Task: estimate the r²SCAN result for SrCaPt2Mg in Imm2.
Answer: softest optical mode frequency at q = 0 (negative if unstable) 81.78 cm⁻¹

Task: estimate the LDA result for trigonal AgMgNaF6 in P312, No. 149 (remark: doubtful: the cells may be in different spin or electronic states, so their differences needn't come from the stated change).
Answer: calculated energy gap 0.00 eV

Q: What does PBEsol give for trigonal HgMn5S2Te4 in P3m1, No. 156 (remark: not the ground state)?
A: The near-Fermi-level density of states (DOS, window half-width ≈ 0.4 eV) is 0.513 states/eV per atom, the spin polarization near the Fermi level is -51.16 % and the maximum site-projected spin moment is 4.387 μB.

Q: What does HSE06+D3 give for monoclinic chlorine monofluoride in P2_1/c, No. 14 (at 3 GPa)?
A: The softest optical mode frequency at q = 0 (negative if unstable) is 69.23 cm⁻¹.

Q: What does PBEsol give for tetragonal Zn2MgSe3 in P-4m2, No. 115 (remark: without LO-TO splitting)?
A: The highest phonon wavenumber at q = 0 (without LO–TO splitting) is 341 cm⁻¹.

Task: estimate the r²SCAN result for Rb2PbSb2 in Ibam (on the lattice of Cs2PbSb2) (remark: without LO-TO splitting).
Answer: highest phonon wavenumber at q = 0 (without LO–TO splitting) 142 cm⁻¹

Task: estimate the HSE06+D3(BJ) result for triclinic BiMgSbF12 in P1, No. 1.
Answer: bulk modulus B 19 GPa

Task: estimate the r²SCAN result for orthorhombic ordered Sc0.25Al0.75N in Amm2, No. 38.
Answer: maximum first-shell bond length around scandium 2.062 Å

Task: estimate the HSE06 result for tetragonal MnRb2I4 in I4/mmm, No. 139.
Answer: calculated energy gap 3.63 eV

Q: What does N12 give for tetragonal Mg2SrH6 in P4/mmm, No. 123 (at 8 GPa)?
A: The softest optical mode frequency at q = 0 (negative if unstable) is 186.8 cm⁻¹, the average high-frequency dielectric constant is 3.754, the mean long-wavelength refractive index is 1.938 and the ne − no is -0.140.

Task: estimate the WC result for Ga2AlPAs2 in P3m1.
Answer: orientationally averaged effective hole mass (harmonic average) 0.140 m0

Task: estimate the r²SCAN result for tetragonal Al2MgSe4 in I-42m, No. 121.
Answer: formation energy from the elements -1.15 eV per atom

Task: estimate the vdW-DF3-opt2 result for trigonal Pd2YBaP2 in P-3m1, No. 164.
Answer: near-Fermi-level density of states (DOS, window half-width ≈ 0.2 eV) 0.252 states/eV per atom

Task: estimate the r2SCAN+D3(BJ) result for monoclinic CdNbI4 in C2/m, No. 12.
Answer: calculated energy gap 0.00 eV

Q: What does r2SCAN+D3(BJ) give for hexagonal La2RbCsO4 in P-6m2, No. 187 (+3% biaxial strain in the (0001) plane)?
A: The atomic volume is 21.0 Å^3/atom.

Q: What does PBEsol give for Ru2Rh4InGa5 in I4/mmm?
A: The near-Fermi-level density of states (DOS, window half-width ≈ 0.4 eV) is 0.357 states/eV per atom, the arithmetic mean of the Voigt and Reuss shear moduli is 84.24 GPa, the VRH Young's modulus is 222.8 GPa, the Γ-point frequency of the computational cell's topmost phonon branch is 250.8 cm⁻¹, the RuRh2Ga3–RuRh2In3 mixing energy (P4/mmm endmembers as reference) is 23.24 meV/atom and the Poisson's ratio from the Hill-averaged bulk and shear moduli is 0.322.

Q: What does r²SCAN give for rhombohedral mercuric cyanamide in R-3m, No. 166 (remark: doubtful)?
A: The orientationally averaged effective hole mass (harmonic average) is 0.693 m0.

Q: What does TPSS give for rhombohedral GaCo2La in R-3m, No. 166?
A: The magnetization M is 0.57 Bohr magnetons per atom.

Q: What does OFR2 give for tetragonal Ga2ZnSiAs4 in I-42m, No. 121?
A: The atomic volume is 21.8 Å^3/atom.

Q: What does Stillinger-Weber (force field) give for Cd5HgS5Se in P3m1?
A: The bulk modulus B is 60 GPa.

Task: estimate the MACE-MPA-0 (machine-learned potential) result for orthorhombic sodium tetrathiophosphate in Pmn2_1, No. 31.
Answer: atomic volume 26.4 Å^3/atom
When Na3PS4 (P-421c) is measured, the volume is 21.44 Å³/atom (300 K, diffraction).

Task: estimate the GAM result for tetragonal ordered Ba2Sb0.5P0.5 in P4/mmm, No. 123.
Answer: near-Fermi-level density of states (DOS, window half-width ≈ 0.2 eV) 0.548 states/eV per atom

Q: What does LDA give for RhNi3Al4 in Im-3m?
A: The softest optical mode frequency at q = 0 (negative if unstable) is 112.7 cm⁻¹.

Q: What does HISS give for tetragonal SnPdCa in P4/nmm, No. 129?
A: The calculated energy gap is 0.00 eV.

Task: estimate the MACE-MPA-0 (machine-learned potential) result for base-centered orthorhombic (BCO) TiNi (-1.5% biaxial strain in the (001) plane) (remark: without LO-TO splitting).
Answer: highest phonon wavenumber at q = 0 (without LO–TO splitting) 221 cm⁻¹

Q: What does r2SCAN+rVV10 give for NiCoS2 in P-4m2 (remark: not the ground state)?
A: The magnetization M is 0.55 Bohr magnetons per atom.

Q: What does r2SCAN+rVV10 give for h-boron nitride in P6_3/mmc, No. 194 (+1.2% biaxial strain in the (0001) plane)?
A: The softest optical mode frequency at q = 0 (negative if unstable) is 56.34 cm⁻¹.

Task: estimate the r²SCAN result for trigonal Si2CGe in P3m1, No. 156 (+2.4% biaxial strain in the (0001) plane, other dimensions held) (remark: doubtful).
Answer: basal-plane ρe-ph at 300 K 83.67 μΩ·cm, phonon-limited resistivity along the c axis at 300 K 182.1 μΩ·cm, electron-phonon coupling parameter 0.393 and mean free path of electrons at 300 K 6.011 nm

Q: What does PBEsol give for NaBi2TaO6 in R3 (+3% biaxial strain in the (10-10) plane)?
A: The calculated lowest direct bandgap is 3.137 eV.

Q: What does PBEsol give for monoclinic TiCrNaS4 in Cm, No. 8 (at 10 GPa)?
A: The magnetization M is 0.43 Bohr magnetons per atom.

Task: estimate the r²SCAN result for LaCo3Pd2 in Cmmm (-3% uniaxial strain along [010], other dimensions held).
Answer: softest optical mode frequency at q = 0 (negative if unstable) 78.06 cm⁻¹

Q: What does PET-OMat-S (machine-learned potential) give for orthorhombic LiNaCs2TeSe in I2_12_12_1, No. 24?
A: The formation energy from the elements is -1.08 eV per atom.